revPBE predicts that a substitutional Mo impurity at the vanadium site in monoclinic V2AlAuO7 [C2, No. 5] (substituted fraction x = 1/6) (remark: doubtful: it includes the strain energy of another functional's geometry) has a substitution energy of 2.31 eV. PBEsol predicts that the (11-20) surface of wurtzite SnC [P63mc] (5.3 Å film, hydrogen-capped) has an electron affinity of 1.98 eV. PBEsol gives Cu substituting for Pd (next to 4 Co, 4 Pd and 4 Pt) in MnCoPd3Pt3 [P-4m2] (16.7% Cu) a lattice constant a of 3.835 Å, a lattice constant c of 7.591 Å, a mean distance from the doped site to its 12 nearest neighbours of 2.666 Å and a change in volume per atom of -1.262 %. revPBE predicts that a substitutional In impurity at the Hf site (site 1 of 2) in orthorhombic ZrHf3O8 [Pmm2, No. 25] (substituted fraction x = 1/6) has a net spin moment of the cell of 0.994 μB and a largest spin moment on one atom of 0.130 μB. SevenNet-0+D3(BJ) (machine-learned potential) gives trigonal ZnCdTe2 [P3m1, No. 156] a formation energy of -0.37 eV/atom. r²SCAN gives rhombohedral Al3Ga2As4Sb [R3m, No. 160] a hole mass (harmonic mean over directions) of 0.181 m_e. PBE+D3(BJ) gives hexagonal indium monosulfide [P63/mmc, No. 194] a hole mass (harmonic mean over directions) of 0.261 m_e. RPBE gives monoclinic PdNi2CoGe2Si2 [Pm, No. 6] a density of states within about 0.4 eV of the Fermi level of 0.341 states/eV per atom. PBEsol predicts that TaNb3P3N [Pm] has a calculated band gap of 0.00 eV. When C (Fd-3m) is measured, the volume is 5.67 Å³/atom (293 K, diffraction). PBE gives cubic diamond (carbon) a volume of 5.7 Å³/atom. PBE predicts that monoclinic BiPb2Hf2Sr2 [Cc, No. 9] has a formation energy of -0.24 eV/atom. PBEsol predicts that a (001) slab of monoclinic Al4Ni3 [C2/m, No. 12] (13.5 Å thin film) has a density of states within about 0.2 eV of the Fermi level of 0.529 states/eV per atom. PBE+D3(BJ) gives monoclinic MoWO4 [Cm, No. 8] (remark: doubtful) an electron effective mass of 0.65 m_e. PBEsol gives a (100) slab of orthorhombic SnCuAg2 [Pmn21, No. 31] (6.9 Å thin film) a surface energy of 0.85 J/m2. r²SCAN gives orthorhombic Pb4TeS2Se [Pmmm, No. 47] (remark: doubtful) an electron effective mass of 0.18 m_e. PBEsol+U predicts that a 2D slab of MnSb2F12 has a largest spin moment on one atom of 4.693 μB.